Simulation summary

Compound	Symmetry	System	Theory	Remark	V/N [Å³ per atom]	observed
Pt3SiGe4	R3m, rhombohedral	-	PBEsol	-	19	-
Ta5V	P2/m, monoclinic	-	PET-OMat-S (machine-learned potential)	-	18	-
TiPd2	I4/mmm, tetragonal	-	HSE06	-	15	-
MgCdZnS3	R3m, rhombohedral	+1% uniaxial deformation along [11-20]	r2SCAN	-	23	-
K2AlTlTe4	I-42m	-	PBEsol	-	33	-
Ag2HgSnS3Se	Cm, monoclinic	-1% uniaxial deformation along [010]	PET-MAD-S 1.6 (machine-learned potential)	-	25	-
Pb3Ge4	R-3m, rhombohedral	-	PET-OMAD-S (machine-learned potential)	-	30	-
beta-PdCu	-	under biaxial strain of -1.5% in the (111) plane	PBEsol	-	13	unstrained PdCu (Pm-3m): volume = 13.34 Å³/atom (diffraction)
CaScZn4	F-43m, cubic	-	N12	-	18	-
ZnTe	P63/mmc, hexagonal	-	PBEsol	-	23	ZnTe (F-43m): volume = 28.22 Å³/atom (diffraction)
cubic BAs	F-43m, cubic	under biaxial strain of -1% in the (110) plane	HSE06	-	13	unstrained BAs (F-43m): volume = 13.63 Å³/atom (diffraction)
NbRh2Hg	I4/mmm, tetragonal	under biaxial strain of -2% in the (001) plane	r2SCAN	-	16	-
MgGaBi	F-43m, cubic	-	LDA	-	25	-
NbW4Mo	C2/m	+3% uniaxial strain along [010]	vdW-DF2	-	18	-
Mg2Zn3Se4Te	Imm2, orthorhombic	at a pressure of 6 GPa	r2SCAN	-	23	-
NbPt4	I4/m, tetragonal	-	PET-OMat-S (machine-learned potential)	-	16	-
Zr3S2Se4	P-3m1, trigonal	under biaxial strain of -1% in the (0001) plane	rVV10	-	25	-
Cd2Mg2S3Se	Pmm2	at 3 GPa	LDA	-	23	-
HgZnO2	R3m	-	r2SCAN0	-	14	-
BaSc3Al8	P3m1	-	OFR2	-	19	-
LaAgZn2	F-43m, cubic	-	HISS	-	22	-
pyrite-type GeN2	-	-	LDA	-	8	-
MoW2N6	C222, orthorhombic	-	r2SCAN+D3(BJ)	-	21	-
NiNb	P21/m, monoclinic	-	vdW-DF-cx	-	14	-
Bi4O7	P-1, triclinic	under biaxial strain of +1% in the (001) plane	MACE-MPA-0 (machine-learned potential)	-	16	unstrained Bi4O7 (P-1): volume = 15.47 Å³/atom (diffraction)
BaMgAu2	R-3m, rhombohedral	-	r2SCAN	-	27	-
ZrMo2O8	C2/c, monoclinic	-	r2SCAN	-	13	volume = 13.00 Å³/atom (diffraction)
Ti10CdIn	C2/m, monoclinic	-	PET-OMAD-S (machine-learned potential)	doubtful: it relaxed to a cell whose proportions differ from the given one's by over 8%	17	-
Ti5Ir	P4/mmm, tetragonal	-	PBEsol	-	16	-
Si5GeSn4	I-4m2, tetragonal	at a pressure of 8 GPa	GFN1-xTB (tight binding)	-	24	-
LaIrSiO	P4/nmm, tetragonal	-	PBEsol	-	16	-
Na3In2GaO6	P-31m, trigonal	-1% uniaxial deformation along [0001]	MACE-MPA-0 (machine-learned potential)	-	12	-